Crystal  Space group  System  experiment  Functional  Remark  Result
HfNbSi$_2$C$_4$  P3m1  -0.75% uniaxial strain along [0001]  -  GGA-PBEsol  -  lattice parameter a 3.274 Å; cell parameter along the c axis 21.62 Å; mass density 6.216 g/cm^3; average nearest-neighbour interatomic distance 1.950 Å; d$_{min}$(Hf–first shell) 2.067 Å; maximum first-shell Hf–neighbour separation r$_{max}$ 2.266 Å
BeCd$_2$HgTe$_4$  Pmm2  -  -  LDA  doubtful  lowest ω$_{opt}$(Γ) (< 0 if imaginary) 22.77 cm^-1
ZnAl$_2$PbO$_6$  P$\bar{6}$m2  -  -  SevenNet-l3i5 (machine-learned potential)  -  E$_f$ -1.47 eV/atom
Cu$_2$GaInO$_4$  P$\bar{3}$m1  -  -  GW (G0W0 from PBE)  -  computed band-gap energy 1.59 eV
LuNbO$_4$  P2$_1$  -  -  WC  -  conduction-band effective mass 1.76 mₑ
In$_3$GaN$_3$Sb  Pmm2  -  -  SCAN  -  density of states within about 0.2 eV of the Fermi energy 0.126 states/eV per atom
Ti$_3$Bi  P6$_3$/mmc  -2% biaxial strain in the (0001) plane  -  PET-OMAD-S (machine-learned potential)  -  atomic volume 17.6 Å³ per atom
rocksalt AlN  -  -  AlN (P63mc): volume = 10.43 Å³/atom (diffraction)  SCAN  -  atomic volume 8.2 Å³ per atom
Mn2NCl  R-3m  -  -  r²SCAN  not the ground state; doubtful  atomic volume 14.6 Å³ per atom
Mg4SSeTe2  #39  -  -  GGA-PBEsol  doubtful  m$_h$* (harmonic average over directions) 0.707 mₑ
La$_2$CoHfO$_6$  P4/mmm  -  -  GGA-PBEsol  -  E$_f$ -2.94 eV/atom
ScAlIn2O6  R3  +2.4% biaxial strain in the (10-10) plane  -  GGA-PBEsol  -  atomic volume 11.6 Å³ per atom
Pb$_2$HfZrO$_6$  P4/mmm  at 5 GPa  -  WC  -  computed band-gap energy 2.35 eV
TiSSe  P2/m  -  -  PBE+D3(BJ)  -  density of states within about 0.2 eV of the Fermi energy 0.244 states/eV per atom
Ag2TaNbO6  R3  -  -  GGA-PBE  -  elastic stiffness constant C$_{11}$ 183.3 GPa; elastic stiffness constant C$_{12}$ 112.9 GPa; elastic stiffness constant C$_{13}$ 53.65 GPa; elastic stiffness constant C$_{33}$ 98.30 GPa; elastic stiffness constant C$_{44}$ -1.71 GPa
ThCr2Si2-type PrCo2Si2  I4/mmm  -0.8% (001) biaxial strain  -  GGA-PBE  -  lattice parameter a 3.917 Å; cell parameter along the c axis 9.873 Å; mass density 6.904 g/cm^3; average nearest-neighbour interatomic distance 2.440 Å; d$_{min}$(Si–first shell) 2.287 Å; maximum first-shell Si–neighbour separation r$_{max}$ 2.287 Å
Hf$_2$Ti$_3$N$_5$  Immm  -  -  GGA-PBEsol  -  lattice parameter a 3.067 Å; unit cell dimension b 4.348 Å; cell parameter along the c axis 15.30 Å; mass density 9.290 g/cm^3; average nearest-neighbour interatomic distance 2.136 Å; d$_{min}$(Hf–first shell) 2.172 Å
chalcopyrite CdSiAs2  I-42d  -  -  PBE+D3(BJ)  -  atomic volume 24.0 Å³ per atom
InGaNAs  Cm  -  -  GGA-PBEsol  -  E$_f$ -0.04 eV/atom
TiC  F$\bar{4}$3m  on the lattice of SnC  -  GGA-PBEsol  -  average nearest-neighbour interatomic distance 2.180 Å; ⟨d⟩ from the Ti site to its 4 NNs 2.180 Å
Zr$_4$CN$_3$  R$\bar{3}$m  +2.4% biaxial strain in the (0001) plane  -  GGA-PBEsol  -  out-of-plane strain normal to (0001) -1.697 %
ZnSiSe$_3$  Cm  at 0.5 GPa  -  rVV10  -  lattice parameter a 14.66 Å; unit cell dimension b 3.615 Å; cell parameter along the c axis 9.146 Å; mass density 4.547 g/cm^3; average nearest-neighbour interatomic distance 2.397 Å; d$_{min}$(Si–first shell) 2.309 Å
SiC  P3m1  +3% biaxial strain in the (10-10) plane, other dimensions held  unstrained SiC (phase not stated): electron mass = 0.6 m_e  r²SCAN  -  conduction-band effective mass 0.36 mₑ
Ba2AgO6I  Fm-3m  at 12 GPa  -  HSE  -  computed smallest direct gap 0.866 eV